DFT results

According to BEEF-vdW, cuprous chromite (CuCrO2) (R-3m, No. 166) has a polycrystalline shear modulus G of 53.1 GPa, a polycrystalline Young's modulus E of 142 GPa, a Poisson's ratio of a randomly oriented polycrystal of 0.334, an elastic modulus C11 of 196 GPa, an elastic modulus C12 of 63.4 GPa and an elastic modulus C13 of 116 GPa. When CuCrO2 (R-3m) is measured, the C11 is 242 GPa (experimental value quoted from Aktas et al.). At the MS2 level, dhcp La (P63/mmc) shows an atomic volume of 36 Å³/atom. Experimentally, it has a volume of 37.42 Å³/atom (diffraction). At the LDA level, perovskite RbMnF3 (Pm-3m) shows an εs of 9. Experimentally, it has a static permittivity of 7.1 (single crystal, infrared reflectivity at room temperature). At the revTPSS level, cerium ruthenium phosphide (CeRu4P12) (Im-3, No. 204) shows a spin contribution to the Ce magnetic moment of 0.00 μB. At the optB88-vdW level, alpha-beryllium sulfate shows a formation energy of -1.9 eV atom⁻¹. Measurements on it find a formation enthalpy of -288.05 kcal/mol (α, 298 K). According to vdW-DF-cx, LuFeO3 orthoferrite has a spin contribution to the Fe magnetic moment of 3.48 μB. As measured, LuFeO3 (P63cm) has an ordered moment of 2.84 μB (for Fe, at 6 K, by neutron diffraction, on a bulk sol-gel sample). According to revPBE, B2 thallium bromide has an ε∞ of 5.13. Experiment gives it an electronic permittivity of 5.64 (low temperature). According to HSE06, rock salt barium oxide (Fm-3m, No. 225) has a bulk modulus of 76 GPa. Experimentally, it has a bulk modulus of 66.2 GPa (6-coordinated). According to PBEsol, pentavanadium trisilicide (V5Si3) (I4/mcm, No. 140) has a spin contribution to the V magnetic moment of 0.00 μB. At the r2SCAN+D3 level, NiSO4·H2O (C2/c) shows an atomic volume of 9 Å³/atom. When NiSO4·H2O (C2/c) is measured, the volume is 9.53 Å³/atom (diffraction). At the PBE level, c-zirconium(IV) nitride shows a calculated bandgap energy of 0.7 eV. In experiments on it, the band gap is 1.6 eV (cubic (c-Zr3N4)). According to PBE0, Tl2CeP2S7 (P2_1/c, No. 14) has a spin contribution to the Ce magnetic moment of 0.98 μB. According to PBE+D3, inverse spinel iron orthotitanate (Imma, No. 74) (remark: D3 may have made this false; in the model cell's axes, which needn't be the real crystal's) has an elastic modulus C11 of 208 GPa, an elastic modulus C12 of 125 GPa, an elastic modulus C13 of 139 GPa, an elastic modulus C33 of 221 GPa, an elastic modulus C44 of 38.0 GPa and an elastic modulus C66 of 25.3 GPa. At the MS2 level, potassium fluoride (KF) (Fm-3m, No. 225) shows a calculated bandgap energy of 6.5 eV. When KF (Fm-3m) is measured, the band gap is 10.8 eV. According to PBE0, Ni2TiIn (Fm-3m) has a formation energy of -0.4 eV atom⁻¹. Experiment gives Ni2TiIn (Fm-3m) a formation enthalpy of -114 kJ/mol (by high-temperature direct reaction calorimetry). According to SCAN, K2Hg3Sn2S8 (Aea2) has a formation energy of -0.6 eV atom⁻¹.